{"formula": "MoPdNi2Ge2", "sg": "P4mm", "xc": "rMS-RPBEl", "remark": "doubtful: it includes the strain energy of another functional's geometry", "formation energy [eV atom⁻¹]": -0.29}
{"formula": "Rb5NaO2Te", "sg": "P4/mmm", "xc": "WC", "remark": "doubtful: it includes the strain energy of another functional's geometry", "formation energy [eV atom⁻¹]": -1.00}
{"formula": "Hf2RuRh", "sg": "Fm-3m", "xc": "TM", "formation energy [eV atom⁻¹]": -0.80}
{"formula": "tetragonal AuTa", "sg": "P4/nmm", "xc": "RPA@r2SCAN", "formation energy [eV atom⁻¹]": -0.07}
{"formula": "tetragonal Mo2TiTa3", "sg": "P4/mmm", "xc": "GGA-PBEsol", "formation energy [eV atom⁻¹]": -0.10}
{"formula": "tetragonal NbTaHf2C4", "sg": "I4/mmm", "xc": "rMS-RPBEl", "remark": "doubtful: it includes the strain energy of another functional's geometry", "formation energy [eV atom⁻¹]": -0.81}
{"formula": "cubic RuMoNb2", "sg": "Fm-3m", "xc": "HSE", "formation energy [eV atom⁻¹]": -0.38}
{"formula": "hexagonal ordered Zr0.5Hf0.5N", "sg": "P-6m2", "xc": "GGA-PBEsol", "formation energy [eV atom⁻¹]": -1.94}
{"formula": "triclinic Pd2RbCs3TeSe3", "sg": "P1", "xc": "GGA-PBEsol", "formation energy [eV atom⁻¹]": -0.87}
{"formula": "rhombohedral ZnPb4S3Se2", "sg": "R3m", "xc": "AM05", "formation energy [eV atom⁻¹]": -0.46}
{"formula": "Mg2YAg", "sg": "F-43m", "xc": "rev-vdW-DF2", "formation energy [eV atom⁻¹]": -0.19}
{"formula": "rhombohedral Mg5Cd2Te7", "sg": "R3m", "xc": "r²SCAN", "formation energy [eV atom⁻¹]": -0.92}
{"formula": "CaMgSn2O6", "sg": "Imm2", "xc": "GGA-PBEsol", "formation energy [eV atom⁻¹]": -2.17}
{"formula": "Mg2ZnS3", "sg": "P63/mcm", "xc": "PET-OMAD-S (machine-learned potential)", "formation energy [eV atom⁻¹]": -1.20}
{"formula": "orthorhombic Al2SSe2", "sg": "Imm2", "xc": "HSE", "formation energy [eV atom⁻¹]": -1.05}
{"formula": "chalcostibite CuSbS2", "experiment": "formation enthalpy -127 kJ/mol (at 298 K, by electromotive force measurements)", "xc": "vdW-DF2", "remark": "doubtful: it includes the strain energy of another functional's geometry", "formation energy [eV atom⁻¹]": -0.32}
{"formula": "TaVGa", "sg": "Imma", "xc": "r²SCAN", "formation energy [eV atom⁻¹]": -0.28}
{"formula": "zincblende GaSb", "experiment": "formation enthalpy -43.9 kJ/mol (298 K)", "xc": "GGA-PBEsol", "formation energy [eV atom⁻¹]": -0.12}
{"formula": "LuIr2Al3", "sg": "P6/mmm", "xc": "GGA-PBEsol", "formation energy [eV atom⁻¹]": -0.78}
{"formula": "tetragonal HfScY", "sg": "I4mm", "xc": "r²SCAN", "formation energy [eV atom⁻¹]": 0.12}
{"formula": "VHfCN", "sg": "I41md", "xc": "SevenNet-l3i5 (machine-learned potential)", "formation energy [eV atom⁻¹]": -0.97}
{"formula": "Ta3VW4", "sg": "Cmmm", "xc": "DFT-LDA", "remark": "doubtful: it includes the strain energy of another functional's geometry", "formation energy [eV atom⁻¹]": -0.04}
{"formula": "trigonal V2Nb2CN3", "sg": "P3m1", "xc": "r2SCAN+SOC", "formation energy [eV atom⁻¹]": -0.92}
{"formula": "tetragonal ordered Hg0.8Zn0.2S", "sg": "I-4m2", "xc": "r²SCAN", "formation energy [eV atom⁻¹]": -0.37}